First-principles data

Task: estimate the SevenNet-l3i5 (machine-learned potential) result for triclinic NaLiCu2O4 [No. 2].
Answer: bulk modulus K 67 GPa

Q: What does RPBE give for a (001) film of HfC (about 9 Å thick, with Ta for the outermost Hf)?
A: The mean density of states in a window of roughly ±0.2 eV centred on EF is 0.182 states/eV per atom.

Task: estimate the revPBE result for α-Si3N4 (remark: doubtful: it includes the strain energy of another functional's geometry).
Answer: E_f -1.0 eV/atom
When it is measured, the formation enthalpy is -850.9 kJ/mol (α).

Q: What does DFT (PBEsol) give for a neutral Al vacancy (site 1 of 2) in ScAl2InO6 [R3] (40-atom cell)?
A: The M_tot per cell is 3 Bohr magnetons and the maximum local spin moment is 0.330 Bohr magnetons.

Q: What does DFT (PBEsol) give for Zn substituting for Al (site 2 of 2) in GaAlN2 [P3m1] (1 in 8)?
A: The energy of substitution is 4.4 eV.

Task: estimate the DFT (PBEsol) result for the (11-20) surface of rhombohedral BaSrPI [No. 160] (6.9 Å film).
Answer: theoretical Eg^dir 0.797 eV

Q: What does DFT (PBEsol) give for the (100) surface of monoclinic NbReGe4 [No. 12] (12.4 Å film)?
A: The workfunction is 4.9 eV.

Q: What does DFT (LDA) give for trigonal S [No. 154]?
A: The atomic volume is 21 Å^3/atom.
Experiment gives S (Fddd) a volume of 25.32 Å³/atom (diffraction).